Compound & Symmetry & Case & Functional & Remark & Result & expt. \\
\hline
Cs2Rb2BeAsP & R3m & - & HSE06 & - & polycrystalline longitudinal sound velocity 2.605 km/s; transverse elastic wave velocity in the polycrystal 1.312 km/s; elastic Debye temperature θ$_D$ 128.0 K & - \\
In$_4$As$_2$NP & Cm, no. 8 & uniaxially strained by +3% along [001], zero transverse strain & MACE-MPA-0 (machine-learned potential) & without LO-TO splitting & top zone-centre optical mode 416 cm^-1 & - \\
AlGa$_2$P$_2$As & Imm2, no. 44 & +1% isotropic strain within the (010) plane & r2SCAN & - & strain energy 2.278 meV per atom; mean in-plane stress (negative in compression) 1.794 GPa & - \\
rock salt BaSe & Fm$\bar{3}$m, no. 225 & - & PBEsol & without LO-TO splitting & top zone-centre optical mode 108 cm^-1 & highest zone-centre phonon 100 cm⁻¹ (infrared reflection TO mode) \\